Calculated properties

compound	space group	case	functional	remark	result	measured
AgGaO2	Pna2_1	+1% biaxial strain in the (100) plane	TM	doubtful: the gap is so narrow that the bands may be inverted	effective mass of electrons 0.19 m_e	-
Mn3PdNi4	I4/mmm	-	SevenNet-0 (machine-learned potential)	doubtful: it relaxed to a cell whose proportions differ from the given one's by over 8%	volume per atom 12.6 Å3/atom	-
Mg2Cu3Ge	P6_3/mmc	-	r2SCAN meta-GGA	-	crystal density 5.966 g/cm3; ⟨dNN⟩ 2.594 Å; unit-cell parameter a 5.008 Å; c-axis lattice parameter 7.994 Å; average distance from the Mg site to its 16 nearest neighbors 2.943 Å	a = 5.058, c = 8.051 Å (Cu3Mg2Si type, hexagonal, single crystal)
GeSc2S4	Cmme	-	r2SCAN meta-GGA	-	effective mass of electrons 0.62 m_e	-
La4Ti3O12	R-3	+1.6% biaxial strain in the (0001) plane	DFT (PBEsol)	-	theoretical minimum direct band gap 2.822 eV	La4Ti3O12 (R-3): optical gap 3.9 eV (at an unstated temperature, from a diffuse-reflectance Tauc plot, on a powder)
MgMnSi	P4/nmm	-	HSE06 hybrid DFT	doubtful	bulk modulus B0 62 GPa	-
WPdNi2Ge2	P4mm	-	r2SCAN meta-GGA	-	E_form -0.10 eV atom⁻¹	-
Ni5Pd	P4/mmm	no spin	r2SCAN meta-GGA	-	unit-cell parameter a 2.586 Å; c-axis lattice parameter 10.05 Å; crystal density 9.879 g/cm3; ⟨dNN⟩ 2.441 Å	-
RuCo4NiAl2	R-3m	-	DFT (PBEsol)	-	magnetic moment per atom 0.83 μB per atom	-
In7Te10	R32	at 4.5 GPa	GW (G0W0@r2SCAN)	-	theoretical band-gap energy 1.64 eV	-
CaAl2ZrO6	R32	-	HSE06 hybrid DFT	-	E_form -3.17 eV atom⁻¹	-
Ti5Ta	P-62m	-	r2SCAN meta-GGA	-	unit-cell parameter a 5.077 Å; c-axis lattice parameter 4.700 Å; crystal density 6.653 g/cm3; ⟨dNN⟩ 2.892 Å; min. Ta–1NN distance 2.888 Å; maximum first-shell bond length around tantalum 2.931 Å	-
SrYAgSe3	Cmcm	-	TASK	-	theoretical minimum direct band gap 2.690 eV	-
Fe2TeSeS2	Pm	+3% biaxial strain in the (100) plane, other dimensions held	MACE-MPA-0 (machine-learned potential)	-	strain energy 17.85 meV/atom; ⟨σ∥⟩ (tension positive) 5.364 GPa	-
FePtNi2Si5	Imm2	-	DFT (PBEsol)	-	E_form -0.41 eV atom⁻¹	-
C6H6O7	P212121	at 1.5 GPa	TASK	doubtful	hole eff. mass (directional harmonic avg.) 8.161 m_e	-
anti-CdCl2-type Y2C	-	-	mBEEF	-	theoretical band-gap energy 0.00 eV	band gap 0 eV (metallic, no gap)
Ag10Au2AlIn3	Pmmm	-	MACE-MPA-0 (machine-learned potential)	without LO-TO splitting	highest Γ-point phonon frequency 169 cm⁻¹	-
Tl4F3Br	Pmmm	-	DFT (PBEsol)	-	effective mass of electrons 0.33 m_e	-
Lu2ScInN	P4/mmm	-	AM05	-	volume per atom 19.0 Å3/atom	-
Pb2Mg2SSe3	P4mm	-	DFT-LDA	-	effective mass of electrons 0.22 m_e	-
Cs4Au2BiP	Amm2	-	DFT (PBEsol)	-	polycrystalline shear wave velocity 0.883 km s⁻¹; elastic Debye temperature θD 87.87 K	-
CsBaI3	Cmcm	-	DFT (PBEsol)	-	E_form -1.88 eV atom⁻¹	-
Pd5Si2	C2/c	at 8 GPa	r2SCAN meta-GGA	-	volume per atom 14.1 Å3/atom	-
Mg2NiGaO6	R3	-	HSE06 hybrid DFT	-	magnetic moment per atom 0.10 μB per atom	-
InBiS2	P2/c	-	r2SCAN meta-GGA	-	mean density of states in a window of roughly ±0.2 eV centred on EF 0.150 states/eV per atom	-
SnSi3O8	C2	-	PBE0	-	theoretical minimum direct band gap 6.479 eV	-
Ti3S5Te	P31m	-	PBEsol+DMFT	-	largest screened d-shell local moment in the paramagnetic phase 0.058 μ_B; largest instantaneous d-shell magnetic moment 1.464 μ_B; ratio of the quasiparticle effective mass to the band mass 1.077	-
Ti3MoGa2	Cmmm	-	HSE06 hybrid DFT	-	bulk modulus B0 154 GPa	-
MnTiMoCo	P4mm	-	PBEsol+DMFT	-	theoretical band-gap energy 0.00 eV	-
Li2BeSnSe4	I-4	at 0.5 GPa	GLLB-SC	-	hole eff. mass (directional harmonic avg.) 0.639 m_e	-
Mg2CdHgSe4	I-42m	-	DFT-LDA	-	C33 59.37 GPa; C44 19.54 GPa; Poisson's ratio (Hill) 0.386; polycrystalline longitudinal sound velocity 3.711 km s⁻¹; polycrystalline shear wave velocity 1.600 km s⁻¹; elastic Debye temperature θD 179.9 K	-